First-principles data

Q: What does PBEsol give for CuLaS2 (P3m1, No. 156)?
A: The density ρ is 5.08 g/cc.
In experiments on CuLaS2 (monoclinic, P21/c), the density is 5.3 g/cm³ (single crystal, X-ray density).

Q: What does isotropic Eliashberg theory in PBEsol give for TiCu4Au (F-43m)?
A: The T_c (isotropic Migdal–Eliashberg) is 3.4 K.

Task: estimate the r2SCAN result for SnMgLaH (P-6m2, No. 187).
Answer: computed Kane parameter E_p for the transition across the lowest direct bandgap 0.30 eV

Task: estimate the r²SCAN+rVV10 result for BiMgK (P4/nmm, No. 129).
Answer: energy separation between the highest and second-highest valence bands at the VBM k-point 0.00 eV, minimum interband spacing to the next-higher band over near-edge electron states 0.55 eV, minimum splitting between the top two valence bands near the VBM 0.00 eV, heavier-carrier mean m* 0.53 m₀ and contrast between electron and hole directions 8.3

Task: estimate the HSE06 result for Mg2BaF6 (Fm-3m, No. 225).
Answer: computed smallest direct gap 9.59 eV, density ρ 3.94 g/cc and E_hull (compound itself excluded from the hull) 27 meV/atom

Q: What does rev-vdW-DF2 give for MoTaSn2S4 (P-6m2, No. 187)?
A: The formation energy from the elements is -0.8 eV per atom.

Task: estimate the r2SCAN result for TlPd2Y (Fm-3m, No. 225).
Answer: width of the spectral range with hyperbolic behavior 0.00 eV, CIELAB chroma C*_ab 27, L* colour parameter 72, a* 14, b* value 23 and plasma energy (minimum over polarisation directions) 6.08 eV

Task: estimate the r²SCAN+D3 result for Swarts reagent (Ama2, No. 40).
Answer: mean atomic volume 16 A^3/atom
Experiment gives it a volume of 16.76 Å³/atom (diffraction).

Task: estimate the r²SCAN+rVV10 result for Pd4RbS2 (Cmmm, No. 65).
Answer: density ρ 7.07 g/cc, E_hull (compound itself excluded from the hull) 34 meV/atom, E_coh per atom 4.05 eV per atom and D(E_F) 0.78 per eV per atom

Q: What does isotropic Eliashberg theory in PBEsol give for thallium monotelluride (Fm-3m, No. 225)?
A: The T_c (isotropic Migdal–Eliashberg) is 2.3 K.

Q: What does optB86b-vdW give for lutetium tribromide (R-3, No. 148)?
A: The total magnetic moment per atom is 0.0 Bohr magnetons per atom.

Task: estimate the PBEsol, at 300 K with vibrations result for Ga5Zn2Au4Ca3 (Immm, No. 71).
Answer: finite-temperature volume V at 300 K (DFT-PBEsol, vibrations included) 19.18 A^3/atom

Task: estimate the PBEsol result for willemite-II trisilicon tetranitride (I-43d, No. 220).
Answer: formation energy from the elements -1.1 eV per atom
Experiment gives Si3N4 (P63) a formation enthalpy of -828 kJ/mol (powder, 298.15 K, fluorine combustion calorimetry).

Task: estimate the r²SCAN+rVV10 result for NdTlS2 (Fd-3m, No. 227).
Answer: density ρ 6.24 g/cc and E_hull (compound itself excluded from the hull) 25 meV/atom

Q: What does r²SCAN+rVV10 give for Zr2PCl2 (R-3m, No. 166)?
A: The mean atomic volume is 21 A^3/atom.

Q: What does r²SCAN+rVV10 give for Sn2CsCl5 (I4/mcm, No. 140)?
A: The formation energy from the elements is -1.5 eV per atom.

Task: estimate the r2SCAN result for CaMg2Pd2 (I4/mmm).
Answer: minimum over directions of the r2SCAN phonon-limited resistivity ρ at 300 K 4.58 μΩ-cm, ratio of the largest to the smallest principal resistivity calculated with r2SCAN 1.67, r2SCAN electron-phonon resistivity at 77 K in the Ziman approximation 1.15 μΩ-cm, phonon-limited temperature coefficient of resistivity α (r2SCAN, 300 K) 0.357 % per K, electron transport lifetime τ_tr at 300 K (Drude model, r2SCAN) 24.2 fs and ħω_p (r²SCAN) 5.69 eV

Q: What does HSE06 give for stannite Cu2CdSiTe4 (I-42m)?
A: The mean atomic volume is 28 A^3/atom.

Q: What does r²SCAN+rVV10 give for BaK3SbTe (Pmmn, No. 59)?
A: The mean atomic volume is 38 A^3/atom.

Task: estimate the r²SCAN+rVV10 result for Zn2Cs2AsP (P-6m2, No. 187).
Answer: mean atomic volume 29 A^3/atom

Task: estimate the r2SCAN result for PdY (Pm-3m, No. 221).
Answer: computed E_g 0.0 eV

Q: What does r2SCAN give for InTcSc2 (P4/mmm, No. 123)?
A: The formation energy from the elements is -0.4 eV per atom.

Task: estimate the r²SCAN+rVV10 result for NbO2Br2 (P-1, No. 2).
Answer: mean atomic volume 20 A^3/atom

Task: estimate the HSE06 result for Y3InSb4O16 (P2).
Answer: formation energy from the elements -2.1 eV per atom